Calculated properties

crystal & space group & case & measured & functional & remark & ΔE_f [eV/atom] \\
\hline
ilmenite-type MgSnO3 & R-3 & - & - & DFT (PBE) & - & -1.9 \\
Na5LiC6 & Imm2, orthorhombic & - & - & DFT (r2SCAN) & - & 0.1 \\
Janus PtSSe & - & 2D sheet, number of layers: 1 & - & optB88-vdW & - & -0.3 \\
marcasite-type RuSb2 & - & - & formation enthalpy = -50.39 kJ/mol (powder, high-temperature direct synthesis calorimetry) & rVV10 & doubtful: it includes the strain energy of another functional's geometry & -0.1 \\
Cd5HgS3Te2Se & Pm, monoclinic & - & - & PBE+rVV10L & doubtful: it includes the strain energy of another functional's geometry & -0.5 \\
CuPt-ordered In0.5Ga0.5Sb & - & - & - & DFT (PBEsol) & - & -0.1 \\
TaVH & Cm, monoclinic & - & - & PET-OMat-S (machine-learned potential) & - & -0.1 \\
OsRuP4 & P21/c & - & - & DFT (PBE) & doubtful: it includes the strain energy of another functional's geometry & -0.6 \\